First-principles data

Formula; Space group; System; Theory; Remark; Result; experimental value
ScGaN2; R-3m; -1% biaxial strain in the (0001) plane; LDA; -; "E(ε) − E(0) 3.481 meV per atom; mean in-plane normal stress in the tension-positive convention -5.630 GPa"; -
CdNiO2; P3m1, #156; on the lattice of CdZnO2; HSE06; -; theoretical bandgap 0.00 eV; -
AlCo; C2/m, #12; +2% biaxial strain in the (010) plane; PET-OMat-S (machine-learned potential); -; "E(ε) − E(0) 7.352 meV per atom; mean in-plane normal stress in the tension-positive convention 4.656 GPa"; -
MnRb2S2; Ibam, #72; -; PBEsol; not the ground state; maximum site-projected spin moment 4.188 μ_B; -
tetragonal WSi2; I4/mmm; -; PBEsol; without LO-TO splitting; maximum zone-center phonon frequency (no LO-TO splitting) 447 cm-1; WSi2 (I4/mmm): highest zone-centre phonon = 450 cm⁻¹ (film, Raman scattering)
K6S4Zn; P6_3mc, #186; -0.75% uniaxial strain along [11-20]; PBE; -; atomic volume 29.6 Å³/atom; -
GeSb2SeTe3; -; sheet; rVV10; -; average two-dimensional elastic modulus E2D 73.77 N/m; -
ordered Si0.5Ge0.5; C2/m, #12; -; r2SCAN; -; formation energy per atom 0.01 eV atom⁻¹; -
ordered Ta0.5Nb0.5N; P2/m, #10; -; LAK; -; theoretical bandgap 0.00 eV; -
AgZn; P4/mmm, #123; -; LDA; doubtful: the k-mesh, or the interpolation on it, may be too coarse; "avg. Fermi velocity vF 15.27 10⁵ m/s; E − E(CsCl-type) -1.04 meV per atom"; -
PbAl2HfO6; P4/mmm; -; PBEsol; -; conduction-band effective mass 0.48 m0; -
Bi2PdPtY2; R3m, #160; +3.38% shear strain between [11-20] and [1-100]; PET-OMat-S (machine-learned potential); -; "E(ε) − E(0) 3.768 meV per atom; shear stress σs 1.396 GPa"; -
zincblende SeZn; F-43m, #216; -; GW (G0W0@PBE); -; theoretical lowest direct bandgap 2.112 eV; band gap = 2.7 eV (p-type)
Ti3C2Ge; P63/mmc; -3% uniaxial strain along [1-100], other dimensions held; PBEsol; -; "⟨dNN⟩ 2.169 angstrom; min. Ti–1NN distance 2.044 angstrom; maximum distance from Ti to its first-shell neighbors 2.166 angstrom"; -
CuGaNiPd; F-43m, #216; -; SevenNet-l3i5 (machine-learned potential); -; frequency of the lowest Γ-point optical mode (negative values denote imaginary frequencies) 145.8 cm-1; -
CaF3Li; Pm-3m, #221; -; LDA; -; theoretical lowest direct bandgap 6.709 eV; -
In4TeSeS2; -; sheet; HSE06@PBE; -; theoretical lowest direct bandgap 2.100 eV; -
RuPd2Pt3Si3; Amm2; -; PET-OMat-S (machine-learned potential); without LO-TO splitting; maximum zone-center phonon frequency (no LO-TO splitting) 397 cm-1; -
Ir2La; Fd-3m, #227; +2.4% uniaxial strain along [110], other dimensions held; PBE; -; "⟨dNN⟩ 2.895 angstrom; min. Ir–1NN distance 2.735 angstrom; maximum distance from Ir to its first-shell neighbors 2.801 angstrom"; -
Sb2Te3; -; sheet, -1.6% uniaxial strain along a shortest lattice vector; LDA; -; "E(ε) − E(0) 1.609 meV per atom; in-plane uniaxial stress (+ tensile, − compressive) -1.058 N/m"; -
B2NP; P-6m2, #187; at 2 GPa; r²SCAN+D3(BJ); -; "a 2.896 angstrom; c lattice constant 6.832 angstrom; crystal density 2.228 g/cc; ⟨dNN⟩ 1.672 angstrom; min. B–1NN distance 1.672 angstrom; maximum distance from B to its first-shell neighbors 1.672 angstrom"; -
Mg2OsH6; Fm-3m; +2% biaxial strain in the (111) plane; SevenNet-0 (machine-learned potential); -; "E(ε) − E(0) 2.405 meV per atom; mean in-plane normal stress in the tension-positive convention 2.266 GPa"; -
Ag5InAsO6; P312; -; PBEsol; -; "a 5.565 angstrom; c lattice constant 6.383 angstrom; crystal density 8.002 g/cc; ⟨dNN⟩ 2.052 angstrom"; -
PtS4Zr; P2/c, #13; at 2 GPa; PBE+D3(BJ); -; "maximum distance from S to its first-shell neighbors 2.572 angstrom; (V − V0)/V0 -4.754 %"; -